Computed values

Crystal & Space group & System & Method & Remark & Result & expt. \\
\hline
CaC2-type LuC2 & I4/mmm & - & DFT-r2SCAN & - & cohesive energy 6.81 eV per atom & - \\
LaTe$_3$ & Cmcm & - & optB88-vdW & - & lattice constant a 4.443 Å; lattice constant b 26.663 Å; lattice constant c 4.444 Å & a = 4.405, c = 4.42 Å (on the paper's own axes) \\
PbVO$_3$Cl & Pnma & at the r2SCAN+rVV10 geometry & LC-ωPBE & - & calculated least direct gap 8.45 eV & band gap = 2.25 eV (powder, diffuse reflectance) \\
CsGdHgSe$_3$ & Cmcm & at the r2SCAN+rVV10 geometry & HLE17 & - & calculated band gap 0.80 eV & band gap = 2.53 eV (orthorhombic, single crystal, (001) face) \\
LiV$_3$O$_8$ & P2$_1$/m & - & r²SCAN0 & the highest polar mode's & TO phonon at Γ 1120 cm⁻¹ & - \\
CoP$_2$ & P2$_1$/c & - & LAK & - & volume 13.4 Å³ per atom & - \\
Heusler Ni$_2$MnSn & Fm$\bar{3}$m & - & optB86b-vdW & - & net moment 1.00 μB per atom & saturation moment per atom = 1.012 μB (saturation magnetisation) \\
monazite-type EuPO$_4$ & - & - & DFT-PBEsol & - & net moment 1.00 μB per atom & - \\
monoclinic CuO & - & - & rev-vdW-DF2 & - & net moment 0.00 μB per atom & - \\
CeSi & Pnma & - & optB88-vdW & - & spin moment of Ce 0.76 μB & - \\
In2BP3O12 & P63/m & - & HSE06+D3 & - & lattice constant a 8.162 Å; lattice constant c 7.756 Å & a = 8.17, c = 7.737 Å (293 K, diffraction) \\
lorándite TlAsS$_2$ & - & - & MS2 & - & volume 26.4 Å³ per atom & volume = 25.86 Å³/atom (diffraction) \\